CdZn5SSe5 (P3m1, no. 156), Ga_{Zn} (site 1 of 5), site fraction 1/15 by r2SCAN+rVV10 (remark: doubtful: the moment doesn't fit the electron count, so bands are partly filled on this k-mesh) => total spin magnetic moment of the cell 0.875 μB, largest atomic spin magnetic moment 0.220 μB
Ir2CoZn intermetallic (P4mm, no. 99), (110) face, slab thickness = 5.7 Å by BEEF-vdW => magnetic moment 0.49 μB per atom
RbPb2Br5 (Fmmm) by DFT (LDA) => computed widest gap in the density of states around EF 2.814 eV, computed E_LUMO − E_HOMO 2.814 eV [expt.: RbPb2Br5 (I4/mcm): optical gap 3.42 eV (polarized optical absorption edge)]
Co4Pt5Ni intermetallic (P4/mmm, no. 123) by AM05 => magnetic moment 1.00 μB per atom
magnesium mercury telluride Mg3HgTe4 (P-43m, no. 215) by DFT-PBEsol => cell volume per atom 33.7 Å³/atom
cesium beryllium arsenide Cs4BeAs2 (R-3m, no. 166) by MS2 => cell volume per atom 43.3 Å³/atom
ScPtAg (P21/m) by BEEF-vdW => density of states N(E) averaged over approximately EF ± 0.4 eV 0.526 states/eV per atom
Ta3Mn intermetallic (P4/mmm, no. 123) by DFT-r2SCAN => cell volume per atom 16.2 Å³/atom
GaAl2PSb2 (Cm, no. 8), Te_{P}, site fraction 1/6 by r2SCAN+SOC (remark: doubtful: it includes the strain energy of another functional's geometry) => substitution energy E_sub 1.27 eV
hexagonal YGaO3 (P6_3cm, no. 185), P_{Ga}, site fraction 1/6 by DFT (LDA) (remark: doubtful: it includes the strain energy of another functional's geometry) => substitution energy E_sub 3.07 eV
half-Heusler VRuSb (F-43m), (110) surface, 6.3 Å film by DFT-HSE06 (remark: doubtful: it includes the strain energy of another functional's geometry) => surface energy per unit area 1.94 J m-2
lithium thallium titanium chloride LiTl2TiCl6 (R-3, no. 148), (10-10) face, slab thickness = 4.0 Å by DFT-PBEsol => largest atomic spin magnetic moment 0.783 μB
magnesium cadmium zinc oxide MgCdZn4O6 (P3, no. 143), Cd_{i} (q = 0), 36 atoms per supercell, pure elements as reference by AM05 (remark: doubtful: it includes the strain energy of another functional's geometry) => E_f 3.99 eV
Cs2TaOCl5 (I4mm), neutral Ar interstitial, 36-atom cell, from the pure elements by DFT-HSE06 (remark: doubtful: it includes the strain energy of another functional's geometry) => E_f 0.85 eV
Mg2TeO5 (C2/c), neutral Te vacancy, 48-atom cell, from the pure elements by DFT-PBEsol => E_f 13.48 eV
C15 TiCo2 (Fd-3m, no. 227), Ca_{Ti}, site fraction 1/8 by DFT-r2SCAN => substitution energy E_sub 2.14 eV
Ni2AgSn4 intermetallic (R-3m, no. 166), (10-11) face, slab thickness = 10.9 Å by DFT-r2SCAN => surface energy per unit area 0.82 J m-2
Sn2SSe (R3m, no. 160), Ga_{Sn} (next to 3 S), site fraction 1/14 by PET-OMat-S (machine-learned potential) (remark: doubtful: it includes the strain energy of another functional's geometry) => substitution energy E_sub 0.23 eV
holmium copper silicide HoCu2Si2 (I4/mmm, no. 139), V_{Ho} (q = 0), 25 atoms per supercell, pure elements as reference by MS-B86bl (remark: doubtful: it includes the strain energy of another functional's geometry) => E_f 3.73 eV
Lu2Pt (Pnma) by r2SCAN-L => density of states N(E) averaged over approximately EF ± 0.4 eV 0.851 states/eV per atom
La6BiAs3Te2 (P-1, no. 2), Te_{As} (q = 0) (site 2 of 2), periodic cell with 36 atoms by DFT-r2SCAN => average outward relaxation of the first-neighbor shell around the defect 0.140 angstrom, maximum displacement of a host atom from its unrelaxed position 0.157 angstrom
CoPt2Ni3 intermetallic (Cm, no. 8), (010) face, slab thickness = 6.6 Å by r2SCAN+rVV10 (remark: doubtful: it includes the strain energy of another functional's geometry) => surface energy per unit area 2.56 J m-2
La2YSn intermetallic (P4/mmm, no. 123), V_{Y} (q = 0), periodic cell with 32 atoms by DFT-HSE06 => density of states N(E) averaged over approximately EF ± 0.4 eV 1.000 states/eV per atom
Mg14NiSn intermetallic (P-6m2, no. 187), Ni_{Mg} (q = 0) (next to 10 Mg, 1 Ni and 1 Sn), 32 atoms per supercell, pure elements as reference by DFT-r2SCAN => E_f 0.46 eV